## In3AsSb2 (Cm, #8), P1 order with 50% unlike pairs
DFT (LDA) results
remark: doubtful: it includes the strain energy of another functional's geometry
ΔE_f: -0.08 eV per atom

## TaW2NbSe8 (P3m1, #156)
PBE+D3(BJ) results
near-Fermi-level density of states (DOS, window half-width ≈ 0.4 eV): 0.370 states/eV per atom

## Ni2FeMn (Imm2, #44), +0.5% biaxial strain in the (001) plane
MEAM (force field) results
V/N: 11.6 Å³ per atom

## ordered Mg0.5Zn0.5O (Ima2, #46), +1.5% uniaxial strain along [010]
vdW-DF-C09 results
conduction-band effective mass: 0.25 m0

## LuCs3F3Br3 (R3m, #160), at 1 GPa
HSE06@PBE results
calculated energy band gap: 5.45 eV

## AlGa2SbAs2 (I-4m2, #119)
PBEsol+D3(BJ) results
ΔE_f: -0.21 eV per atom

## CrPC (R-3m, #166), at 3 GPa
rev-vdW-DF2 results
volume strain ε_V: -3.211 %

## half-Heusler SnPtTi, -1.5% biaxial strain in the (001) plane
DFT-r2SCAN results
strain-induced change in total energy: 6.386 meV/atom
direction-averaged in-plane stress σ_ip (positive for tension): -3.205 GPa

## ZrMo2IrSi4 (Pm)
DFT-PBEsol results
V/N: 14.7 Å³ per atom

## YNaGe2O6 (P4/mmm, #123)
DFT-PBEsol results
V/N: 10.4 Å³ per atom

## TaNbV2O10 (P4)
DFT-PBE results
remark: doubtful: it includes the strain energy of another functional's geometry
ΔE_f: -2.52 eV per atom

## VMo4Si10 (I4/mmm), -0.8% uniaxial strain along [001]
DFT-PBEsol results
near-Fermi-level density of states (DOS, window half-width ≈ 0.4 eV): 0.206 states/eV per atom
strain-induced change in total energy: 1.291 meV/atom
σ_uniaxial (tensile > 0): -3.806 GPa

## MgNb2O6 (P42/mnm), -1% biaxial strain in the (001) plane
DFT-PBEsol results
strain perpendicular to the (001) plane: 0.677 %

## Ge2PbC3 (P3m1, #156), -1.5% uniaxial strain along [0001]
DFT-r2SCAN results
average lateral strain: 0.236 %

## AlScLa2O6 (P4/mmm, #123)
DFT-PBE results
remark: doubtful: it includes the strain energy of another functional's geometry
ΔE_f: -3.38 eV per atom

## SnCdO2 (P4mm, #99)
PBE+D3(BJ) results
a-axis lattice constant: 3.968 Å
calculated density: 6.415 g/cc
average distance from each atom to its closest neighbor: 2.221 Å

## Rb2MnTe2 (Ibam), +4.5% shear strain between [001] and [100]
DFT-PBEsol results
net spin moment: 1.00 μB/atom

## ordered PbS0.5Te0.5 (Pm, #6)
DFT-PBEsol results
hole effective mass (harmonic mean over directions): 0.143 m0

## Fe2Y (P63/mmc, #194), no spin
WC results
remark: doubtful: it includes the strain energy of another functional's geometry
E − E_FM (reference started ferromagnetic): 137.0 meV per Fe atom

## GeZr3O8 (Pmmm, #47)
DFT-r2SCAN results
ΔE_f: -2.97 eV per atom

## MoNbSe4 (P-6m2, #187), -3.6% biaxial strain in the (0001) plane, other dimensions held
WC results
near-Fermi-level density of states (DOS, window half-width ≈ 0.2 eV): 0.528 states/eV per atom

## AlInS3 (Cm, #8)
revPBE+D3(BJ) results
conduction-band effective mass: 0.19 m0

## Pb2ZrTiO6 (P4mm), +1.5% uniaxial strain along [100], other dimensions held
DFT-PBEsol results
average distance from each atom to its closest neighbor: 2.065 Å
shortest center-to-vertex distance in the Zr coordination polyhedron: 1.955 Å
longest center-to-vertex distance in the Zr coordination polyhedron: 2.072 Å

## Zr2SiGeO8 (Pmmm)
DFT-PBEsol results
hole effective mass (harmonic mean over directions): 2.393 m0

## B2 AgSc (Pm-3m, #221)
DFT-PBE results
V/N: 20.3 Å³ per atom
measured: volume = 19.86 Å³/atom (diffraction)

## Sn2Ag3Li3 (R3m, #160), +1% uniaxial strain along [1-100]
DFT (LDA) results
near-Fermi-level density of states (DOS, window half-width ≈ 0.2 eV): 0.256 states/eV per atom

## VZr2HfO8 (I-42m, #121)
optB88-vdW results
calculated energy band gap: 0.00 eV

## AgZr3 (Pm-3m, #221), -1.5% biaxial strain in the (001) plane
revPBE results
near-Fermi-level density of states (DOS, window half-width ≈ 0.2 eV): 1.390 states/eV per atom
⟨v_F⟩: 2.649 10⁵ m/s
strain-induced change in total energy: 3.732 meV/atom
direction-averaged in-plane stress σ_ip (positive for tension): -1.623 GPa

## ordered AlAs0.5Sb0.5 (P4/mmm, #123), at 2 GPa
DFT-r2SCAN results
volume strain ε_V: -2.500 %

## Sn6SSe3Te2 (P3m1)
MACE-MPA-0 (machine-learned potential) results
ΔE_f: -0.38 eV per atom

## MnS (Cmc21), +3% shear strain between [100] and [010]
DFT-PBEsol results
highest spin magnetic moment among all atomic sites: 3.875 μ_B
strain-induced change in total energy: 0.664 meV/atom
shear stress σ_s: 0.366 GPa
measured: unstrained MnS (α, Fm-3m): ordered moment = 5 μB (for Mn, 4.2 K)

## Ta3Al4C6 (R-3m, #166)
DFT-PBE results
a-axis lattice constant: 3.260 Å
unit-cell edge length c: 48.02 Å
calculated density: 8.146 g/cc
average distance from each atom to its closest neighbor: 2.071 Å